Calculated properties

Calculations on C₆H₆IN (P2₁/m) with PET-OMat-S+D3(BJ) (machine-learned potential) yield a volume per atom of 11.8 Å³/atom. Calculations on ordered ZrCuSi₀.₇₅Ge₀.₂₅ (Pm) with TM yield a calculated energy gap of 0.00 eV. Calculations on TiSnPtSe6 (P3m1) (-1% uniaxial strain along [1-100]) with r2SCAN+D3(BJ) yield a strain averaged over the two transverse directions of 0.356 %. With TASK, we obtain for Ge₅Se₁₂Sn (C2) (-1% uniaxial strain along [100]) a calculated min. direct gap of 2.499 eV. Calculations on BrMnS₂Sb (C2/m) (-3% biaxial strain in the (001) plane) with PBEsol yield a magnetization M of 1.00 μ_B/atom. Calculations on Al6Te2Se3S (P3m1) (+1% biaxial strain in the (0001) plane) with HSE06+D3 yield a calculated energy gap of 1.79 eV. With PBEsol, we obtain for Mg2InSbO6 (R3) an εs of 10.9. With r²SCAN, we obtain for C₄TaW₂Zr (C2/m) a crystallographic density Dx of 12.82 g cm⁻³, an average nearest-neighbour interatomic distance of 2.202 Å, a lattice parameter a of 10.44 Å, a lattice parameter b of 3.156 Å, a unit-cell edge length c of 5.493 Å and an interaxial angle β in the conventional cell of 100.1 °. Calculations on InNi₂ (Cmcm) (+3% uniaxial strain along [100], other dimensions held) with r²SCAN yield a DOS near EF (about ±0.2 eV) of 0.716 states/eV per atom, a strain energy of 6.017 meV per atom and a uniaxial stress σ (positive in tension) of 4.930 GPa. Calculations on Co₂FeMnNi (Fmm2) (-2.4% biaxial strain in the (001) plane) with r²SCAN yield a DOS near EF (about ±0.2 eV) of 0.960 states/eV per atom, a spin polarization near EF of -13.52 % and a maximum site-projected spin moment of 2.520 μB. Calculations on MoO₆Sr₃ (C2/m) (at 5 GPa) with CAM-B3LYP yield a calculated min. direct gap of 7.074 eV and a median energy of optical transitions of 12.80 eV. Calculations on BiISr₂ (R-3m) with HISS yield a calculated energy gap of 1.71 eV. Calculations on Ba₂Bi₂O₅ (P2₁/c) (at 3 GPa) with PBEsol yield a volume per atom of 17.3 Å³/atom. With WC, we obtain for Au₂CoSn (P4/mmm) a magnetization M of 0.38 μ_B/atom. With PBEsol, we obtain for L12 FePd₃ (spins ferromagnetic) a DOS near EF (about ±0.4 eV) of 1.043 states/eV per atom, a spin polarization near EF of -51.13 % and a maximum site-projected spin moment of 3.244 μB. As measured, FePd3 (Pm-3m) has an ordered moment of 3 μB (for Fe, neutron diffraction). With PET-OMat-S (machine-learned potential), we obtain for Cr₆FeNi₅ (Immm) (remark: without LO-TO splitting) a highest Γ-point phonon frequency of 269 cm⁻¹. With PET-OMAD-S (machine-learned potential), we obtain for Ga₄Rh₂Zr₃ (P-6) (at 16 GPa) a volume per atom of 15.3 Å³/atom. With HSE06+D3, we obtain for BeSe (P-3m1) (on the lattice of BeS) a calculated energy gap of 3.23 eV. In the lab, unstrained BeSe (adamantine, F-43m) shows a band gap of 4.3 eV (300 K). Calculations on LaNiPtSn₂ (P4/nmm) with r2SCAN+rVV10 (remark: doubtful: it includes the strain energy of another functional's geometry) yield a formation energy from the elements of -0.80 eV per atom. With LDA, we obtain for SrIn6Zn4 (P-6m2) a calculated energy gap of 0.00 eV. Calculations on naphthalene (C₁₀H₈) with DSH yield a calculated min. direct gap of 5.302 eV. Experimentally, it has an optical gap of 3.9 eV (lowest singlet exciton). With revTPSS, we obtain for InPdSn (R3m) a DOS near EF (about ±0.2 eV) of 0.451 states/eV per atom and an average Fermi velocity of 7.392 10⁵ m/s. With r²SCAN, we obtain for Hg₃Se₂Sn₃Te₄ (Cm) a DOS near EF (about ±0.4 eV) of 0.357 states/eV per atom. With r²SCAN, we obtain for MnSb₄Se₇ (C2/m) (spins up-up-down) a magnetization M of 0.14 μ_B/atom. Calculations on HfZrSiSe6 (P3m1) with PET-OMat-S (machine-learned potential) (remark: without LO-TO splitting) yield a highest Γ-point phonon frequency of 227 cm⁻¹. With HSE06+D3, we obtain for ordered InTe₀.₅Se₀.₂₅S₀.₂₅ (R3m) a calculated energy gap of 0.99 eV. Calculations on Pt₅SbSn (P4/mmm) with PBEsol yield a volume per atom of 17.3 Å³/atom. With BEEF-vdW, we obtain for CoTi (Pm-3m) (-3.6% uniaxial strain along [111], other dimensions held) (remark: doubtful) a magnetization M of 0.42 μ_B/atom. Calculations on ordered Ba₀.₅Ca₀.₅O (P4/mmm) with PBEsol yield a formation energy from the elements of -2.63 eV per atom. Calculations on CuAu-I ordered InGaAs2 (P-4m2) with r²SCAN yield a calculated min. direct gap of 0.287 eV. Measurements on Ga0.5In0.5As (alloy, F-43m) find a band gap of 0.72 eV (polycrystal, 300 K, direct, n = 5e16 to 2.5e18 cm-3, photoconductivity). Calculations on InKS₂ (Pna2₁) with PBEsol yield a volume per atom of 27.9 Å³/atom. Experiment gives InKS2 (C2/c) a volume of 27.91 Å³/atom (diffraction). Calculations on Bi₂FeO₆Ru (P4/mmm) (at 5 GPa) with HSE06 yield a maximum site-projected spin moment of 4.151 μB.